DFT results

crystal  space group  case  functional  remark  computed band gap [eV]  measured
Nb4V2C3(10-10) surface  P31m  18.2 Å slab  DFT-HSE06  -  0.00  -
TiV2Cr(110) surface  P4/mmm  6.2 Å slab  DFT-HSE06  -  0.00  -
Ba2PdAu6Si  R-3m  -  DFT-HSE06  -  0.00  -
CdZn3Se2Te2  P3m1  -  DFT (LDA)  -  0.00  -
InSb2Se4  C2/m  -  rev-vdW-DF2  -  0.00  -
LaAu2GaSi(100) surface  P4/nmm  4.3 Å slab  DFT-HSE06  -  0.00  -
LiCd2GaSe2S2  Fmm2  -  WC  -  1.49  -
CsAu2As  Cmcm  -  PBEsol0  -  2.17  -
silver(I) hexafluoroantimonate (AgSbF6)  Fm-3m  -  DFT-HSE06  -  3.33  -
SrZrO3  Pnma  -  DD-r²SCANH  -  6.12  -
Ag2CuAl2  R-3m  (10-11) surface, 7.4 Å film  HISS  -  0.00  -
In5Se  Cm  (010) surface, 5.8 Å film  DFT (LDA)  -  0.00  -
Nb6Mo2CoNi3Cu4  Fmm2  -  DFT-r2SCAN  -  0.00  -
HfSe3  P21/m  -  rVV10  doubtful: the gap is so narrow that the bands may be crossed or inverted  0.08  band gap = 1.02 eV
Mg4Au3In(10-10) surface  R-3m  6.8 Å slab  DFT-HSE06  -  0.00  -
SrRhGa(100) surface  P4/nmm  17.4 Å slab  HISS  -  0.00  -